cubic perovskite AgZnF3 by r2SCAN, with polar phonons by Feynman's polaron -> electron large-polaron effective mass 1.616 m0
RbBa4Sb3O (I4/mcm, no. 140) by r2SCAN+rVV10 -> volume per atom 37 Å3/atom
2H-tungsten sulfoselenide by HSE06 -> calculated VBM–CBM gap 1.5 eV; vs measured: WSeS (P3m1): optical gap 1.89 eV (film, 1 layer, 4 K, reflectance contrast and photoluminescence)
Tb2CdTl3 (P3m1) by PBEsol -> volume per atom 25 Å3/atom
wurtzite-derived zinc antimony nitride (Cmc21, no. 36) by HSE06 -> calculated VBM–CBM gap 1.5 eV; vs measured: Zn2SbN3 (alloy, P63mc): band gap 1.55 eV (film, 4.25 K, near-band-edge photoluminescence)
ThTe2I2 (P-1, no. 2) by r²SCAN -> hole effective mass in the heaviest direction 21.44 m0, energy separation to the next band at the valence band maximum 0.34 eV, smallest vertical gap to the next band up among states near the conduction band edge 0.28 eV, minimum energy spacing between the highest and second-highest valence bands near the band edge 0.24 eV, mean intralayer effective mass of holes with the r²SCAN functional 2.59 m0
KBa2Cu3P3 (P-6m2, no. 187), wavelength: 633, thickness: 10 by PBEsol -> chroma 7, planar-surface αs 62 %, daylight transmission through a film of thickness 10 nm 60 %, width of the hyperbolic energy window 0.24 eV
YTc2 (P63/mmc, no. 194) by r²SCAN -> E_form -0.2 eV/atom
zirconium dioxide (P-421m, no. 113) by HSE06 -> calculated VBM–CBM gap 4.9 eV; vs measured: ZrO2 (phase not stated): band gap 5.8 eV (indirect)
Pt2Ge3 (Pnma, no. 62) by r²SCAN -> E_form -0.4 eV/atom
Heusler Ru2MnSi by r²SCAN -> density ρ 9.30 g/cm^3, cohesive energy 5.69 eV/atom, total DOS at the Fermi energy 0.49 per eV per atom
DyAu2Al2 (P4/nmm) by r²SCAN -> density ρ 10.48 g/cm^3, energy relative to competing phases -26 meV atom⁻¹, total DOS at the Fermi energy 0.42 per eV per atom
La4Pt3 (I-43d, no. 220) by r²SCAN -> Fermi velocity vF 1.94 10⁵ m/s
BiPaO4 (R-3m, no. 166) by r²SCAN -> total (electronic + ionic) dielectric constant 68
As2SO6 (P21212, no. 18) by r2SCAN+D4 (remark: without LO-TO splitting) -> highest Γ-point phonon frequency 1304 1/cm
Y2Pd3Ge4 (Cmcm, no. 63), spin-paired calculation by r²SCAN -> volume per atom 19 Å3/atom
InRhCl6 (P312, no. 149) by rev-vdW-DF2 -> magnetic moment per atom 0.0 Bohr magnetons per atom
zirconium oxysulfide (Pnma, no. 62) by r²SCAN -> high-frequency dielectric constant ε∞ (r2SCAN) 6.83
lead fluorochloride (P-62m, no. 189) by r²SCAN -> optical permittivity ε_opt 4.61
K4Po3 (P63mc) by r2SCAN+rVV10 -> E_form -0.9 eV/atom
NbW2Al8 (C2/m, no. 12) by PBE -> volume per atom 15 Å3/atom
PbNbSe2 (P-6m2) by anisotropic Eliashberg theory in PBEsol -> anisotropic Eliashberg Tc 2.0 K
O3-NaScO2 by r2SCAN+rVV10 -> density ρ 3.60 g/cm^3, energy relative to competing phases -199 meV atom⁻¹, cohesive energy 5.92 eV/atom
FeIrB4 (Pmm2, no. 25) by r²SCAN -> density ρ 9.43 g/cm^3, energy relative to competing phases 59 meV atom⁻¹, cohesive energy 6.21 eV/atom, total DOS at the Fermi energy 0.35 per eV per atom
LaOsPO (P4/nmm) by r²SCAN -> density ρ 8.92 g/cm^3, energy relative to competing phases -98 meV atom⁻¹, cohesive energy 6.66 eV/atom, total DOS at the Fermi energy 0.18 per eV per atom
L21 Co2MnAl by r²SCAN -> magnetic moment per atom 1.0 Bohr magnetons per atom; vs measured: saturation moment per atom 1 μB
Tl2SnF6 (Fm-3m, no. 225) by r²SCAN -> highest Γ-point phonon frequency without LO–TO splitting 560 1/cm
HgBeAl2Te5 (P1, no. 1) by r²SCAN -> volume per atom 30 Å3/atom
krypton dichloride (Ibam, no. 72) by HSE06 -> calculated VBM–CBM gap 3.8 eV
Rb2CdCr2O8·2H2O (P-1, no. 2) by r2SCAN+rVV10 -> E_form -1.7 eV/atom
LiBi2 (P4/mmm) by r2SCAN+rVV10 -> density ρ 8.75 g/cm^3, cohesive energy 2.48 eV/atom, total DOS at the Fermi energy 0.359 per eV per atom
Li2CaPbF6 (Fm-3m, no. 225) by HSE06 -> E_form -3.0 eV/atom